formula	symmetry	system	method	remark	result	experiment
FrO<sub>4</sub>Rb<sub>2</sub>Ta	I-42m	+2% biaxial strain in the (001) plane	DFT-r2SCAN	without LO-TO splitting	highest-frequency Γ mode without LO–TO splitting 826 1/cm	-
KSbZn	F-43m	-	DFT-r2SCAN	-	formation enthalpy -0.2 eV per atom	-
AsMg<sub>4</sub>P<sub>2</sub>Rb	P4/mmm	+3.6% uniaxial strain along [100]	DFT-PBEsol	without LO-TO splitting	highest-frequency Γ mode without LO–TO splitting 351 1/cm	-
Co<sub>3</sub>Ga<sub>2</sub>Ge	Cmmm	-	MACE-MPA-0 (machine-learned potential)	-	volume 12 Å^3/atom	-
HgMg<sub>2</sub>Se<sub>5</sub>Zn<sub>2</sub>	R3m	-	DFT-HSE06	-	theoretical band gap E<sub>g</sub> 1.5 eV	-
Si<sub>2</sub>Y	P6/mmm	+1.6% uniaxial strain along [0001]	DFT-PBEsol	-	lowest zone-center optical phonon frequency (negative if imaginary) 125.5 1/cm	-
galena (PbS)	-	-	rVV10	without LO-TO splitting	highest-frequency Γ mode without LO–TO splitting 61 1/cm	highest zone-centre phonon = 65 cm⁻¹ (at 300 K)
NiPdSc<sub>2</sub>	P4/mmm	-	MACE-MPA-0 (machine-learned potential)	-	volume 17 Å^3/atom	-
AlCoCuTi	F-43m	on the lattice of TiIrCoAl	DFT-PBEsol	-	D(E) averaged from about 0.2 eV below to about 0.2 eV above E<sub>F</sub> 0.912 states/eV per atom; average band velocity magnitude at E<sub>F</sub> 2.429 10⁵ m/s; largest local spin magnetic moment μ<sub>spin</sub> 0.000 Bohr magnetons	-
Ni7Au	Fm-3m	-	DFT-PBEsol	-	lowest zone-center optical phonon frequency (negative if imaginary) 104.7 1/cm	-
H<sub>2</sub>MoSr<sub>2</sub>	Fmmm	-	DFT-r2SCAN	doubtful: two programs disagree under PBEsol	largest local spin magnetic moment μ<sub>spin</sub> 4.221 Bohr magnetons	-
Pb<sub>5</sub>Se<sub>4</sub>Te	R-3m	+2% biaxial strain in the (0001) plane, other dimensions held	DFT-HSE06	-	theoretical band gap E<sub>g</sub> 0.9 eV	-
CuMg	Cmcm	-	DFT-r2SCAN	-	D(E) averaged from about 0.2 eV below to about 0.2 eV above E<sub>F</sub> 0.320 states/eV per atom; average band velocity magnitude at E<sub>F</sub> 9.792 10⁵ m/s; direction-averaged Drude plasma frequency 7.734 eV; (ρλ)_avg over directions 9.036 10⁻¹⁶ Ω m²	-
Si<sub>2</sub>Ta	Fddd	+6.75% shear strain between [100] and [001]	SevenNet-0 (machine-learned potential)	-	lowest zone-center optical phonon frequency (negative if imaginary) 91.98 1/cm	-
GaInO<sub>8</sub>W<sub>2</sub>	Imm2	-	DFT-HSE06	doubtful: a missing or small moment may come from starting with too little spin, or none	D(E) averaged from about 0.4 eV below to about 0.4 eV above E<sub>F</sub> 0.303 states/eV per atom	-
As<sub>2</sub>HfMg	C2/m	-	MS-B86bl	-	volume 21 Å^3/atom	-
GeMgZn	F-43m	-	DFT-HSE06	-	lowest zone-center optical phonon frequency (negative if imaginary) 172.8 1/cm	-
F<sub>2</sub>NbO<sub>8</sub>TaZr<sub>2</sub>	P2	+1.5% biaxial strain in the (001) plane	r2SCAN+D3(BJ)-ATM	-	elastic strain energy 5.904 meV/atom; average in-plane stress (σ<sub>xx</sub> + σ<sub>yy</sub>)/2 (tensile > 0) 4.634 GPa	-
As<sub>4</sub>GeMg<sub>2</sub>Si	I-4	-	MACE-MPA-0 (machine-learned potential)	-	volume 25 Å^3/atom	-
AlN<sub>2</sub>Y	P3m1	-1.5% uniaxial strain along [1-100]	GW (G₀W₀@r2SCAN)	-	theoretical E<sub>g</sub> (direct) 3.668 eV	-
GeO<sub>4</sub>Ti	P2/c	-	PET-OMAD-S (machine-learned potential)	-	volume 10 Å^3/atom	-
Nb2Mn	I4/mcm	-	DFT-PBEsol	-	D(E) averaged from about 0.4 eV below to about 0.4 eV above E<sub>F</sub> 1.289 states/eV per atom; near-E<sub>F</sub> spin polarization -0.44 %; largest local spin magnetic moment μ<sub>spin</sub> 0.553 Bohr magnetons	-
Sr2OI2	Ibam	+1% biaxial strain in the (100) plane	PET-OMat-S+D3(BJ) (machine-learned potential)	-	elastic strain energy 0.803 meV/atom; average in-plane stress (σ<sub>xx</sub> + σ<sub>yy</sub>)/2 (tensile > 0) 0.413 GPa	-
Al<sub>2</sub>O<sub>6</sub>W	P-31m	-3.6% biaxial strain in the (0001) plane, other dimensions held	DFT-HSE06	-	theoretical E<sub>g</sub> (direct) 4.594 eV	-